Simulation summary

r²SCAN run on AlB2-type ThAl2 finished: formation energy from the elements = -0.50 eV per atom [measured: formation enthalpy -0.485 eV/atom (298 K, direct synthesis calorimetry)]